## NdIr2 in Fd-3m
revPBE+D3 results
volume: 18.2 Å³/atom
lab value: volume = 18.33 Å³/atom (diffraction)

## stannite-type Cu$_2$ZnSnSe$_4$
r²SCAN+D3 results
calculated band gap: 0.00 eV
lab value: Cu2ZnSnSe4 (kesterite, I-4): band gap = 1.05 eV (300 K, direct)